[LDA] zinc-blende AlP (F-43m), +1.6% biaxial strain in the (001) plane: calculated band gap = 1.33 eV [measured: unstrained AlP (zincblende, F-43m): band gap = 2.45 eV (298 K, indirect)]
[PBEsol] Cs2LiSbCl6 (P4/mmm), P4/mmm order with 67% unlike pairs: calculated band gap = 0.95 eV
[HSE06@PBE] cubic CsPbBr3, +2.4% uniaxial strain along [110], other dimensions held: calculated band gap = 2.41 eV
[r2SCAN] Co2OS (P-4m2), spins ferromagnetic: calculated band gap = 0.00 eV
[HSE03] TaAs (tantalum arsenide) (I41md), -1.5% biaxial strain in the (001) plane: calculated band gap = 0.00 eV
[r2SCAN] TiWO4 (titanium tungsten oxide) (I-4m2): calculated band gap = 0.00 eV
[PBEsol+D3(BJ)] AuBiTe2 (gold bismuth telluride) (P3m1): calculated band gap = 0.00 eV
[PBE0] ordered Cd0.5Zn0.5Te (P3m1): calculated band gap = 2.35 eV
[HSE06] ZnSiN2 (R3m): calculated band gap = 1.97 eV
[rVV10] SnCdO2 (tin cadmium oxide) (P4mm): calculated band gap = 0.71 eV
[PBE] In3Ga2P5 (I-4m2), +2.4% uniaxial strain along [100]: calculated band gap = 0.58 eV
[LDA] Cd3Zn3P4 (P-43m), on the lattice of Mg3Zn3P4 (remark: doubtful: so small a gap may close between the k-points): calculated band gap = 0.10 eV [measured: Zn1.5Cd1.5P2 (alloy, P42/nmc): band gap = 1.06 eV (film, 300 K)]